Computed values

cubic Pu₃MgK₄O₁₂ (space group Im-3m) by r2SCAN → cell volume per atom 14.7 Å^3/atom
orthorhombic Sn₅Pd₃Y₂ (space group Cmc2₁) by r2SCAN → cell volume per atom 21.9 Å^3/atom
LaZnZr2N4 (space group Cmcm) by r2SCAN → cell volume per atom 13.1 Å^3/atom
monoclinic C₂H₇N₅O₄ (space group P2₁/c) by r2SCAN+rVV10 → cell volume per atom 8.6 Å^3/atom [measured: volume 9.01 Å³/atom (100 K, diffraction)]
tetragonal In₂AuZr₃ (space group P4/mmm) by r2SCAN → cell volume per atom 21.1 Å^3/atom
monoclinic IrRh₃La₈ (space group Cm) by r2SCAN → cell volume per atom 31.8 Å^3/atom
orthorhombic strontium monofluoride (SrF) (space group Fddd) by r2SCAN → cell volume per atom 26.5 Å^3/atom
orthorhombic AlGaAg₂Sr (space group Imm2) by r2SCAN → cell volume per atom 22.1 Å^3/atom
monoclinic Al₃Cr₄W₂C₃ (space group C2/c) by r2SCAN → cell volume per atom 11.9 Å^3/atom
tetragonal SnFeZnO₄ (space group P4₁22) by r2SCAN+U → cell volume per atom 11.9 Å^3/atom
trigonal BaCaBe₂B₂O₆F₂ (space group P-3c1) by r2SCAN → cell volume per atom 10.9 Å^3/atom
KTl2RhBr6 (space group P21/c) by r2SCAN+rVV10 → cell volume per atom 30.9 Å^3/atom
AuSnF (space group C2) by r2SCAN → cell volume per atom 19.6 Å^3/atom
triclinic Fe₂NiKBr₈ (space group P1) by r2SCAN+U+rVV10 → cell volume per atom 29.7 Å^3/atom
orthorhombic GaAuSr (space group Imm2) by r2SCAN → cell volume per atom 23.9 Å^3/atom
orthorhombic CuCo₃Hf₈ (space group C222) by r2SCAN → cell volume per atom 18.1 Å^3/atom
RbBiIF3 (space group C2/m) by r2SCAN → cell volume per atom 24.3 Å^3/atom
RbTlAg2Cl4 (space group I222) by r2SCAN+rVV10 → cell volume per atom 27.5 Å^3/atom
tetragonal IrMg₂Ge₂ (space group P4/mbm) by r2SCAN → cell volume per atom 17.1 Å^3/atom
monoclinic DySrF₅ (space group C2/c) by r2SCAN → cell volume per atom 13.5 Å^3/atom
YPdGa4 (space group Cmcm) by r2SCAN → cell volume per atom 18.0 Å^3/atom
tetragonal InSr₅Si₂ (space group I4/mcm) by r2SCAN → cell volume per atom 34.9 Å^3/atom
triclinic C₂₄H₃₂Cl₄N₈O₂Pt (space group P-1) by r2SCAN+rVV10 → cell volume per atom 10.5 Å^3/atom
trigonal PtPdBa₂O₆ (space group P-3m1) by r2SCAN → cell volume per atom 15.1 Å^3/atom